Calculated properties

1. Au2CuSn (Fm-3m, #225): DFT-LDA calculated E_gap 0.00 eV
2. Hf2Sn3S4Se6 (P3m1, #156), +1.5% biaxial strain in the (0001) plane: rev-vdW-DF2 calculated E_gap 0.51 eV
3. HfPdFeGa (I-4m2), +3.6% shear strain between [001] and [110]: HSE06 hybrid DFT calculated E_gap 0.00 eV
4. Li2BeSiTe4 (P1, #1), +3% biaxial strain in the (001) plane: GGA-PBEsol calculated E_gap 0.60 eV
5. GaAl4N2P3 (I-4m2, #119), -0.5% uniaxial strain along [001]: LAK calculated E_gap 0.56 eV
6. BeCd5S6 (P3m1, #156): revTPSS calculated E_gap 1.43 eV
7. HfSi3C4 (Amm2), Imm2 order with 42% unlike pairs: GW (G0W0 from r2SCAN) calculated E_gap 1.66 eV
8. GaBiO4 (Cmmm, #65): r2SCAN meta-GGA calculated E_gap 0.00 eV
9. Na2MnF6 (P-31m, #162), spins alternating (11-20) planes: GW (G0W0 from r2SCAN) calculated E_gap 7.16 eV
10. Y3GaO6 (Cmc21), +2.4% uniaxial strain along [100]: HLE17 calculated E_gap 4.80 eV; vs expt.: unstrained Y3GaO6 (Cmc21): band gap 5.49 eV (powder, UV-visible absorption)
11. TiGa2F8 (C2/m, #12): GGA-PBEsol calculated E_gap 2.13 eV
12. Sr2BO3Br (P321, #150): HSE06 hybrid DFT calculated E_gap 3.99 eV
13. scheelite-type HfGeO4, +2.4% biaxial strain in the (110) plane, other dimensions held: HSE06 hybrid DFT calculated E_gap 5.84 eV
14. SrGaSiH (P3m1, #156), +2.4% biaxial strain in the (10-10) plane, other dimensions held: evGW0@r2SCAN calculated E_gap 1.07 eV
15. Ir3Pd5 (P4/mmm, #123): GGA-PBEsol calculated E_gap 0.00 eV
16. Cu2GeTe3 (Imm2, #44), -0.5% uniaxial strain along [001]: DFT-LDA calculated E_gap 0.00 eV